{"compound": "GaIrZr4", "space_group": "No. 124", "method": "PBEsol", "bulk elastic modulus [GPa]": 128}
{"compound": "Dy4Mg3Co2", "space_group": "P2/m", "method": "r2SCAN", "bulk elastic modulus [GPa]": 48}
{"compound": "V2Si2O7", "space_group": "P-1", "method": "r2SCAN", "bulk elastic modulus [GPa]": 176}
{"compound": "Nb3Ni3C", "space_group": "Fd-3m", "method": "r2SCAN", "bulk elastic modulus [GPa]": 219}
{"compound": "Ti2MoAl", "space_group": "P4/mmm", "method": "r2SCAN", "bulk elastic modulus [GPa]": 145}
{"compound": "CaZn2O3", "space_group": "Imm2", "method": "r²SCAN+rVV10", "bulk elastic modulus [GPa]": 104}
{"compound": "Fe5Si", "space_group": "No. 164", "method": "r2SCAN", "bulk elastic modulus [GPa]": 177}
{"compound": "In2Te2S", "space_group": "No. 160", "method": "r²SCAN+rVV10", "bulk elastic modulus [GPa]": 28}
{"compound": "In2Y4O9", "space_group": "No. 14", "method": "r2SCAN", "bulk elastic modulus [GPa]": 87}
{"compound": "Sn3ZnZr5", "space_group": "No. 193", "method": "r2SCAN", "bulk elastic modulus [GPa]": 114}
{"compound": "Ta2ZrB6", "space_group": "No. 191", "method": "r2SCAN", "bulk elastic modulus [GPa]": 291}
{"compound": "V2GeN", "space_group": "P63/mmc", "method": "r2SCAN", "bulk elastic modulus [GPa]": 160}
{"compound": "L10 AuCu", "space_group": "No. 123", "method": "r2SCAN", "bulk elastic modulus [GPa]": 158, "observed": "AuCu (alloy, Fm-3m): bulk modulus = 163 GPa ((C11+2C12)/3 from measured elastic constants)"}
{"compound": "Y3Si", "space_group": "No. 62", "method": "r2SCAN", "bulk elastic modulus [GPa]": 58}
{"compound": "Ir19La5P12", "space_group": "No. 189", "method": "r2SCAN", "bulk elastic modulus [GPa]": 217}
{"compound": "Na4Al3Si3O13CN", "space_group": "No. 37", "method": "r2SCAN", "bulk elastic modulus [GPa]": 62}
{"compound": "Ti4SiN3", "space_group": "P63/mmc", "method": "PBEsol", "bulk elastic modulus [GPa]": 235}
{"compound": "SrCdC2O6", "space_group": "No. 148", "method": "r2SCAN", "bulk elastic modulus [GPa]": 85}
{"compound": "Mg(BF4)F", "space_group": "C2/c", "method": "r2SCAN", "bulk elastic modulus [GPa]": 34}
{"compound": "ThBaSb2", "space_group": "No. 166", "method": "r2SCAN", "bulk elastic modulus [GPa]": 48}
{"compound": "AlNb3C2", "space_group": "No. 194", "method": "r2SCAN", "bulk elastic modulus [GPa]": 213}
{"compound": "NaAgF2", "space_group": "R-3m", "method": "r2SCAN", "bulk elastic modulus [GPa]": 62}
{"compound": "fergusonite NbSmO4", "method": "r2SCAN", "bulk elastic modulus [GPa]": 140}
{"compound": "Li2CaGeO4", "space_group": "I-42m", "method": "r2SCAN", "bulk elastic modulus [GPa]": 93}